Co$_3$Si (space group No. 63) by r2SCAN -> net moment 0.82 μB/atom
β-silver gallium oxide, (010)-oriented surface, 10.6 Å thick film by HSE06 -> mean distance to the nearest neighbour 1.931 Å, distance between the film's outermost nuclei 9.614 Å, shortest distance between two atoms 1.751 Å
CdZnSSe (space group No. 31), (100)-oriented surface, 14.2 Å thick film by HSE06 -> calculated smallest direct gap 2.613 eV; vs observed: Cd0.5Zn0.5S0.5Se0.5 (wurtzite, P63mc): band gap = 2.45 eV (film, 300 K, optical transmission)
Zr$_3$NbS$_8$ (space group No. 166), neutral vacant sulfur site (next to 1 Nb and 2 Zr), cell size N$_{atoms}$ = 24 by rVV10 (remark: doubtful: the cell, or its vacuum, may be too small for this result) -> density of states within about 0.4 eV of the Fermi level 0.441 states/eV per atom
CaMgP (space group I4/mmm), (100) surface, 8.2 Å film by PBEsol -> surface energy 0.98 J/m2
Ga$_4$Al$_4$N$_7$P (space group No. 8), neutral vacant gallium site (site 2 of 4), cell size N$_{atoms}$ = 32 by HSE12 (remark: doubtful: the moment doesn't fit the electron count, so bands are partly filled on this k-mesh) -> calculated widest gap near the Fermi level 0.624 eV, calculated gap between filled and empty levels 0.000 eV, net spin moment of the cell 2 μB, largest spin moment on one atom 0.475 μB
TaTiNb4Ge4 (space group P4/m) by PET-OMAD-S (machine-learned potential) -> bulk modulus 167 GPa
RbMgSb (space group No. 129), (100)-oriented surface, 12.1 Å thick film by HSEsol+SOC -> electron affinity 2.46 eV
SrRuRhP$_2$ (space group No. 119), (100)-oriented surface, 3.9 Å thick film by HSE06 (remark: doubtful: it includes the strain energy of another functional's geometry) -> surface energy 1.40 J/m2
Sr$_3$MgIn$_2$ (space group No. 123), (110)-oriented surface, 5.7 Å thick film by HSE06 -> work function 2.64 eV
Sb2SnSe5 (space group P1) by SevenNet-l3i5+D3(BJ) (machine-learned potential) -> volume 31.3 Å³/atom
Sc$_3$RuCoGa$_4$ (space group No. 174) by r2SCAN -> density of states within about 0.4 eV of the Fermi level 0.527 states/eV per atom
rubidium fluorosilicate (space group No. 225), (110)-oriented surface, 5.9 Å thick film by optB88-vdW -> ionization energy 8.06 eV
HfZn$_3$Al$_2$Ga (space group No. 12) by SevenNet-0 (machine-learned potential) -> transverse speed of sound in a polycrystal 2.149 km/s, elastic Debye temperature 272.1 K
PrIrGe (space group No. 62), (010)-oriented surface, 4.4 Å thick film by GAM -> work function 3.19 eV
Rb$_2$InBr$_5$ (space group No. 123) by HSE06 -> density 3.525 g/cm³, mean distance to the nearest neighbour 2.957 Å, lattice constant a 7.696 Å, lattice constant c 5.450 Å, mean distance from Rb to its 10 nearest neighbours 3.851 Å
La$_2$Pd$_3$TiSn$_4$ (space group No. 21) by PBEsol -> density of states within about 0.4 eV of the Fermi level 0.567 states/eV per atom
Au8Ag3Al2 (space group Cmmm), (010) surface, 7.5 Å film by LDA (remark: doubtful: it includes the strain energy of another functional's geometry) -> surface energy 1.52 J/m2
RhNiAl$_2$ (space group No. 123), germanium-on-aluminum substitution (site 1 of 2), on 1 of 12 sublattice sites by PBEsol+DMFT -> largest lasting moment of a d shell in the paramagnet 0.093 μB, largest instantaneous moment of a d shell 1.099 μB
WMo3S4Te4 (space group Cm) by r2SCAN+rVV10 -> lattice constant a 27.61 Å, lattice constant b 3.360 Å, lattice constant c 5.794 Å
Ti2Pd3Au4 (space group C2/m) by PBEsol -> density of states within about 0.4 eV of the Fermi level 0.499 states/eV per atom
Ti$_4$NO (space group No. 109), (100)-oriented surface, 10.4 Å thick film by HISS -> calculated band gap 0.00 eV
V$_3$Mo$_5$N$_8$ (space group No. 164) by r2SCAN -> lattice constant a 5.627 Å, lattice constant c 5.519 Å
Be$_3$ZnCd$_2$Se$_3$Te$_3$ (space group No. 157), (10$\bar{1}$0)-oriented surface, 6.1 Å thick film by PET-MAD-S 1.6+D3(BJ) (machine-learned potential) -> surface energy 0.48 J/m2